DFT results

| compound | symmetry | system | method | remark | result | experiment |
|---|---|---|---|---|---|---|
| tetragonal Hg2Mg2Se3Te | P-4m2, tetragonal | under biaxial strain of +0.8% in the (100) plane | hybrid DFT (HSE06) | without LO-TO splitting | highest zone-center phonon 293 cm-1 | - |
| tetragonal Ag2Au | I4/mmm, tetragonal | under biaxial strain of +3% in the (001) plane | SCAN | - | volume 17.1 Å³/atom | - |
| Y2PdAg | Amm2 | - | SOGGA | - | density of states within about 0.2 eV of the Fermi level 0.630 states/eV per atom; mean Fermi velocity 4.201 10⁵ m/s | - |
| rhombohedral Li5HF4 | R-3m, rhombohedral | - | hybrid DFT (HSE06) | - | calculated smallest direct gap 7.080 eV | - |
| triclinic CdSnGePAs | P1, triclinic | - | DFT-PBEsol | - | density of states within about 0.4 eV of the Fermi level 0.132 states/eV per atom | - |
| monoclinic K2CdBr2Cl2 | C2/m, monoclinic | - | DFT-PBEsol | - | calculated band gap 3.21 eV | - |
| ZrMoS4 | Pmmn | +2.4% uniaxial strain along [100] | r2SCAN+D3(BJ) | - | lowest optical phonon at the zone centre (negative if imaginary) 26.51 cm⁻¹ | - |
| tetragonal tantalum monosulfide (TaS) | I41md, tetragonal | - | DFT-PBEsol | - | density of states within about 0.2 eV of the Fermi level 0.478 states/eV per atom; mean Fermi velocity 5.281 10⁵ m/s; Drude plasma energy (mean over directions) 5.391 eV; Drude plasma energy (in the basal plane) 5.959 eV; Drude plasma energy (along c) 4.022 eV; resistivity times mean free path, ρλ (mean over directions) 10.49 10⁻¹⁶ Ω m² | - |
| tetragonal BaScGeF | P4/nmm, tetragonal | - | DFT-PBEsol | - | lowest optical phonon at the zone centre (negative if imaginary) 54.53 cm⁻¹ | - |
| trigonal LiRuF6 | P312, trigonal | under biaxial strain of +2.4% in the (0001) plane | hybrid DFT (HSE06) | - | volume 12.9 Å³/atom | - |
| FeNi4 | Immm | +1.5% biaxial strain in the (100) plane | PET-OMat-S (machine-learned potential) | without LO-TO splitting | highest zone-center phonon 256 cm-1 | - |
| Zn2CdHgS3Se | Pm | - | MACE-MPA-0 (machine-learned potential) | - | volume 24.1 Å³/atom | - |
| Fe3GaAl2 | P4/mmm | -3.6% biaxial strain in the (001) plane, other dimensions held | DFT (r2SCAN) | doubtful: it relaxed to a cell whose proportions differ from the given one's by over 8% | density of states within about 0.2 eV of the Fermi level 0.757 states/eV per atom; spin polarisation near the Fermi level -58.55 %; largest spin moment on one atom 1.986 μB; energy relative to the unstrained cell 50.02 meV/atom; mean in-plane stress, positive in tension -12.95 GPa | - |
| tetragonal Nb3VPt6Zn2 | I4mm, tetragonal | - | SevenNet-0 (machine-learned potential) | - | formation energy -0.57 eV/atom | - |
| NaCl-type zinc selenide | - | under biaxial strain of +1% in the (001) plane | DFT (r2SCAN) | - | volume 19.0 Å³/atom | unstrained ZnSe (F-43m): volume = 22.76 Å³/atom (diffraction) |
| orthorhombic HfZr3Au8 | Immm, orthorhombic | - | OFR2 | - | density of states within about 0.4 eV of the Fermi level 0.498 states/eV per atom | - |
| 1T-HfS2 | P-3m1 | - | rVV10 | - | mean lattice thermal conductivity at 300 K 9.691 W/(m K); lattice thermal conductivity across the c axis at 300 K 13.13 W/(m K); mean lattice thermal conductivity at 300 K with a single isotope of each element 9.743 W/(m K) | - |
| rhombohedral ZrNb5N6 | R32, rhombohedral | - | DFT (r2SCAN) | - | density 7.992 g/cm³; mean distance to the nearest neighbour 2.227 Å; lattice constant a 5.161 Å; lattice constant c 17.29 Å; mean distance from the Zr site to its 6 nearest neighbours 2.278 Å | - |
| orthorhombic CN | Pnnm, orthorhombic | +0.5% [010] uniaxial strain | TASK | - | calculated band gap 4.34 eV | - |
| SnPtSe4 | Imma | - | DFT (LDA) | - | formation energy -0.37 eV/atom | - |
| cubic Zn2Ge | Fm-3m, cubic | - | PET-MAD-S 1.6 (machine-learned potential) | - | formation energy 0.06 eV/atom | - |
| orthorhombic Ir2AgZn3 | Cmmm, orthorhombic | - | DFT-PBEsol | - | lowest optical phonon at the zone centre (negative if imaginary) 52.70 cm⁻¹ | - |
| tetragonal YRe2Ga2C | P4/mmm, tetragonal | - | hybrid DFT (HSE06) | - | bulk modulus 193 GPa | - |
| trigonal silicon disulfide (SiS2) | P3221, trigonal | - | DFT (r2SCAN) | - | lattice constant a 5.755 Å; lattice constant c 6.805 Å; density 2.353 g/cm³; mean distance to the nearest neighbour 2.140 Å; shortest distance from S to its first shell of neighbours 2.140 Å; longest distance from S to its first shell of neighbours 2.145 Å | SiS2 (orthorhombic, Ibam): density = 2.02 g/cm³ |
| RbCuC2 | P4/mmm | - | SG4 | - | calculated band gap 1.84 eV | - |
| cubic Cs2CdSnCl6 | Fm-3m, cubic | - | DFT (r2SCAN) | - | formation energy -1.70 eV/atom | - |
| trigonal Pb4Hg2Se5Te | P-3m1, trigonal | - | DFT-PBEsol | - | elastic constant C33 78.20 GPa; elastic constant C44 20.94 GPa; Poisson's ratio (Hill average) 0.352; longitudinal speed of sound in a polycrystal 3.028 km/s; transverse speed of sound in a polycrystal 1.445 km/s; elastic Debye temperature 161.0 K | - |
| hexagonal La2AgCd3 | P-6m2, hexagonal | at 1.5 GPa | DFT-PBEsol | - | volume 24.0 Å³/atom | - |
| monoclinic LiAg2Al3O6 | C2/m, monoclinic | - | DFT-PBEsol | without LO-TO splitting | highest zone-center phonon 715 cm-1 | - |
| RbCoF6 | R-3m | - | DFT-PBEsol | doubtful: two programs disagree under PBEsol | largest spin moment on one atom 1.320 μB | - |
| SrPt3Si2 | P6/mmm | - | DFT (r2SCAN) | doubtful | density of states within about 0.2 eV of the Fermi level 0.493 states/eV per atom | - |
| MgPbC4N4S4 | I-4 | on the lattice of MgHgC4N4S4 | evGW@r2SCAN | - | calculated band gap 4.76 eV | - |